Simulation summary

Compound	Symmetry	System	experiment	Functional	Remark	Result
Cr4InGaC2	P-6m2, hexagonal	-	-	r²SCAN	-	total magnetic moment per atom 0.05 μ_B/atom
RbCl	Pm-3m	-	-	AFQMC on cohesion (against r²SCAN+rVV10)	-	AFQMC correction to the cohesive energy -0.02 eV/atom
HfMnSn2	Cm, monoclinic	-	-	r²SCAN	-	V/N 20.5 Å^3/atom
Na4LiV2MnH12	P4/mmm, tetragonal	-	-	r²SCAN+rVV10	-	formation energy from the elements -0.22 eV/atom
Bi6Po2Te4Se3	P-3m1, trigonal	-	-	r²SCAN+D4	without spin-orbit coupling	calculated band gap 0.45 eV
KCr3O8	C2/m, monoclinic	-	-	r²SCAN+U	-	calculated min. direct gap 2.03 eV
CsAg5Te3	P42/mnm, tetragonal	-	volume 27.51 Å³/atom (diffraction)	HSEsol	-	V/N 26.8 Å^3/atom
PtTe	R-3m	-	-	r²SCAN	-	compression modulus 55 GPa
Lu2NiO5	P42/mbc, tetragonal	-	-	r²SCAN+U	-	V/N 12.0 Å^3/atom
Ti4CoPd11	Amm2, orthorhombic	-	-	PBEsol	-	formation energy from the elements -0.63 eV/atom
Bi2Mg2O5	Pnma, orthorhombic	no spin	-	r²SCAN+U+rVV10	-	V/N 13.4 Å^3/atom
YWO4	Cmmm, orthorhombic	-	-	r²SCAN+U	-	compression modulus 195 GPa
Ac4Ni4Hf3Sn4F8	P3m1, trigonal	-	-	HSE06	-	formation energy from the elements -2.35 eV/atom
Co2Pd5PbSeS	I4mm, tetragonal	(116) facet	-	r²SCAN	-	E_surf 0.85 J/m2
MgGa6GeAs8	F-43m, cubic	-	-	r²SCAN	-	total magnetic moment per atom 0.00 μ_B/atom
TaSn	R-3m, rhombohedral	-	-	r²SCAN	-	V/N 20.5 Å^3/atom
SrSi9	R-3m, rhombohedral	(0001) facet	-	r²SCAN	-	E_surf 0.99 J/m2
BaLa3Y2ScHfO12	P-1, triclinic	-	-	r²SCAN	-	total magnetic moment per atom 0.00 μ_B/atom
KSrTiOsO6	F-43m, cubic	(110) facet	-	r²SCAN+U	-	E_surf 1.38 J/m2
Cu2RuO4	P2/m	-	-	r²SCAN	-	formation energy from the elements -0.91 eV/atom
FeTe (iron(II) telluride)	P2/c, monoclinic	-	-	r²SCAN	-	formation energy from the elements -0.10 eV/atom
Mg2NiTi5N8	R-3m, rhombohedral	-	-	r²SCAN	-	maximum local magnetic moment 1.47 μ_B; net magnetization 0.00 T; absolute spin polarisation at the Fermi level 0.00 %; ferromagnetic stabilization energy relative to the lowest competing magnetic order -29 meV per magnetic atom
Cr2SnTe5	Cmcm, orthorhombic	-	-	r²SCAN+rVV10	-	formation energy from the elements -0.28 eV/atom
VO2 (vanadium dioxide)	Cmcm, orthorhombic	-	-	r²SCAN+U	-	max. AM spin splitting 0.05 eV; average AM spin splitting 0.011 eV; energy gain of the most stable altermagnetic configuration over the lowest non-altermagnetic one 0.4 meV per magnetic atom